Within DFT-r2SCAN, the As1 Ga1 In2 Sb2(010) surface (space group Imm2) (thickness t = 6.7 Å) is found to have a theoretical energy gap of 0.18 eV.

Within DFT-r2SCAN, Ag2 Cl4 Li1 Na1 (space group Pmm2) is found to have a theoretical energy gap of 2.64 eV.

the As2 Ca1 Cd2(11-20) surface (space group P-3m1) (thickness t = 8.9 Å) was studied in PBE0@PBE, where its theoretical energy gap equals 1.51 eV.

Within rev-vdW-DF2, Br4 Co1 Cr3 S4 (space group Amm2) is found to have a theoretical energy gap of 0.00 eV.

The (010) surface of YInB2N4 (space group Cm) (5.8 Å film) was studied in HSE06@PBE, where its theoretical energy gap equals 1.89 eV.

Within DFT-PBE, the Cu2Sb-type manganese aluminum germanide(100) surface (thickness t = 5.8 Å) is found to have a theoretical energy gap of 0.00 eV. In the lab, bulk MnAlGe (P4/nmm) shows a band gap of 0 eV (metallic, no gap).

TiZrTe4 (space group P2/m) was studied in DFT (LDA), where its theoretical energy gap equals 0.00 eV.

Within DFT-PBEsol, the Bi1 Cu1(10-10) surface (space group P63/mmc) (thickness t = 15.0 Å) is found to have a theoretical energy gap of 0.00 eV. When bulk Bi1 Cu1 (NiAs type, P63/mmc) is measured, the band gap is 0 eV (a metal, no gap).

Within DFT-PBE, a (100) film of Ni1 Si2 Ti1 (film thickness ~8 Å, plane indexed on the ordered lattice, Nb replacing the outermost Ti atoms) is found to have a theoretical energy gap of 0.00 eV.

Within DFT (LDA), the (100) surface of PtPdGeSi (space group Pmn21) (5.4 Å film) is found to have a theoretical energy gap of 0.00 eV.

Within DFT-r2SCAN, B1 scandium nitride is found to have a theoretical energy gap of 0.37 eV. As measured, it has a band gap of 0.9 eV.

Within DFT-HSE06, the ordered Mg0.5Zn0.5O(11-20) surface (space group R3m) (thickness t = 8.1 Å) is found to have a theoretical energy gap of 3.56 eV. Experiment gives Mg0.5Zn0.5O (alloy) a band gap of 4.5 eV (film).

the cubic cadmium fluoride(111) surface (thickness t = 12.5 Å) was studied in HSE06@PBE, where its theoretical energy gap equals 5.21 eV. In the lab, bulk CdF2 (Fm-3m) shows a band gap of 8.0 eV (approximate value).

Within DFT-HSE06, Ge1 S2 Sb2 Te2 (space group R3m) is found to have a theoretical energy gap of 0.63 eV.

Within HSE06@PBE, HfSiO4 (space group Pmn21) is found to have a theoretical energy gap of 4.88 eV. As measured, HfSiO4 (amorphous) has a band gap of 6.0 eV.

Pt2 S2 Se4 Ti1 (space group Cm) was studied in GLLB-SC, where its theoretical energy gap equals 0.76 eV.

A (001) film of cesium chloride (CsCl) (≈11 Å thick, Cs → Ag substitution at the outermost Cs sites) was studied in DFT-PBE, where its theoretical energy gap equals 1.37 eV.

Al2 Ga1 N3 (space group Cm) was studied in HSE06@PBE, where its theoretical energy gap equals 4.71 eV. Experiment gives Al2 Ga1 N3 (alloy, P63mc) a band gap of 4.87 eV (film, optical transmittance and reflectance).

the Al6 Lu1 Th1(11-20) surface (space group P-6m2) (thickness t = 15.7 Å) was studied in DFT-PBEsol, where its theoretical energy gap equals 0.00 eV.

The (110) surface of TiO2(B) (space group C2/m) (7.2 Å film) was studied in HSEsol, where its theoretical energy gap equals 4.35 eV. Measurements on TiO2 (TiO2 (B), C2/m) find a band gap of 3.0 eV (n-type).

Within PBE0@PBE, a sheet of In6Se5S is found to have a theoretical energy gap of 3.21 eV.

Within DFT-HSE06, CsSrBrCl2 (space group P4mm) is found to have a theoretical energy gap of 6.02 eV.

barium zinc fluoride (BaZnF4) (space group Cmc21) was studied in PBE0@PBE, where its theoretical energy gap equals 8.01 eV.

Within PBE+D3(BJ), In2 S1 Sb2 Te5 (space group P1) is found to have a theoretical energy gap of 0.00 eV.